hexagonal PbBr2 (lead bromide) [P63mc, no. 186] by rev-vdW-DF2 => lattice constant a 4.421 Å, lattice constant c 12.54 Å, density 5.740 g/cm³, mean distance to the nearest neighbour 3.058 Å, mean spacing of the layers 6.272 Å; vs experimental value: PbBr2 (Pnma): density = 6.66 g/cm³ (given as specific gravity)
KCu3S2 [C2/m] by PBEsol => lattice constant a 14.37 Å, lattice constant b 3.828 Å, lattice constant c 8.157 Å, density 4.726 g/cm³, mean distance to the nearest neighbour 2.401 Å, β of the conventional cell 113.0 °; vs experimental value: a = 14.773, b = 3.946, c = 8.182 Å (single crystal, X-ray diffraction, on the paper's own axes), density = 4.46 g/cm³ (CsAg3S2 type, X-ray density, X-ray diffraction)
trigonal ordered Sc0.5Al0.5N [P3m1, no. 156], substitutional S impurity at the N site (site 3 of 6), sublattice concentration 1/18 by PBE => lattice constant a 3.334 Å, lattice constant c 16.13 Å, mean distance from the doped site to its 4 nearest neighbours 2.412 Å, change in volume per atom 2.954 %
cubic CoNi3Si8 (cobalt nickel silicide) [Pm-3m, no. 221], substitutional Zn impurity at the Ni site, sublattice concentration 1/6 by PBEsol => lattice constant a 5.414 Å, mean distance from the doped site to its 8 nearest neighbours 2.438 Å, change in volume per atom 3.423 %
orthorhombic In2Ga2P3As [Pmm2, no. 25] by PBEsol => lattice constant a 4.020 Å, lattice constant b 8.068 Å, lattice constant c 5.741 Å
tetragonal InB2P2As [I-4m2, no. 119] by PBEsol => lattice constant a 3.488 Å, lattice constant c 15.90 Å
orthorhombic ordered Ta0.5Nb0.5N [Imm2, no. 44] by LDA => lattice constant a 2.913 Å, lattice constant b 5.693 Å, lattice constant c 5.046 Å, density 11.98 g/cm³, mean distance to the nearest neighbour 2.201 Å, shortest distance between two atoms 2.200 Å
trigonal Ni-In compound Ni2In3 [P-3m1, no. 164] by PBEsol => lattice constant a 4.347 Å, lattice constant c 5.278 Å, density 8.879 g/cm³, mean distance to the nearest neighbour 2.613 Å, shortest distance between two atoms 2.612 Å; vs experimental value: a = 4.39, c = 5.3 Å (δ', D5_13)
Fe2CoNi [P4/mmm] by LDA => lattice constant a 2.850 Å, lattice constant c 5.205 Å, density 9.009 g/cm³, mean distance to the nearest neighbour 2.398 Å, shortest distance between two atoms 2.397 Å
cubic BaReO3 (barium rhenium oxide) [Pm-3m, no. 221], substitutional Nb impurity at the Re site, with 25% niobium by PBE => lattice constant a 4.068 Å, mean distance from the doped site to its 6 nearest neighbours 2.018 Å, change in volume per atom 1.101 %
HfSnO4 [Cmmm] by PBE => lattice constant a 6.853 Å, lattice constant b 6.909 Å, lattice constant c 3.230 Å
monoclinic ordered In0.5Ga0.5N [Cm, no. 8] by r²SCAN => lattice constant a 12.38 Å, lattice constant b 3.352 Å, lattice constant c 8.017 Å
rhombohedral CrF3 (chromium fluoride) [R-3c, no. 167] by r²SCAN => lattice constant a 4.917 Å, lattice constant c 13.27 Å; vs experimental value: a = 4.986, c = 13.214 Å (time-of-flight neutron powder diffraction)
trigonal Co-Al compound CoAl [P-3m1, no. 164], substitutional Sn impurity at the Al site (next to 9 Al and 3 Co), with 16.7% tin by PBEsol => lattice constant a 2.742 Å, lattice constant c 12.63 Å, mean distance from the doped site to its 12 nearest neighbours 2.894 Å, change in volume per atom 7.674 %
half-Heusler LuNiSb, substitutional Hf impurity at the Lu site, sublattice concentration 1/8 by PBEsol => lattice constant a 6.161 Å, mean distance from the doped site to its 4 nearest neighbours 2.579 Å, change in volume per atom -1.061 %
rhombohedral NaTaN2 (sodium tantalum nitride) [R-3m, no. 166] by r²SCAN => lattice constant a 3.124 Å, lattice constant c 16.88 Å, density 8.098 g/cm³, mean distance to the nearest neighbour 2.204 Å, shortest distance between two atoms 2.108 Å; vs experimental value: a = 3.139, c = 16.925 Å